In experiments on Sn (I41/amd), the mean surface energy is 0.68 J/m² (at the melting point). When the β-elemental tin(100) surface (thickness t = 8.9 Å) is calculated with GGA-PBEsol (remark: doubtful: it includes the strain energy of another functional's geometry), the surface energy σ is 0.50 J/m^2.
When the rhombohedral Al1 O4 Sc1 Zn1(11-20) surface [R3m, no. 160] (thickness t = 6.4 Å) is calculated with GGA-PBEsol, the electron affinity χ is 2.97 eV.
As measured, BAs (F-43m) has a = 4.78 Å (powder X-ray diffraction). When cubic boron monoarsenide is calculated with GGA-PBEsol, the unit-cell edge length a is 4.778 Å.
We ran r²SCAN on the monoclinic Al1 In1 N6 Sc4(010) surface [C2/m, no. 12] (thickness t = 9.4 Å) and found that its average distance from each atom to its closest neighbor is 2.066 Å, its slab thickness between the outermost nuclei is 7.732 Å and its smallest interatomic separation is 1.927 Å.